With PET-OMAD-S (machine-learned potential), we obtain for MgSiO3 (Pmn21) (at 2 GPa) a V/N of 12.9 Å^3/atom. In experiments on MgSiO3 (Pbca) at ambient pressure, the volume is 10.41 Å³/atom (diffraction).
With PBE+D3(BJ), we obtain for Ca2PI (R-3m) a V/N of 28.5 Å^3/atom. Measurements on it find a volume of 29.75 Å³/atom (diffraction).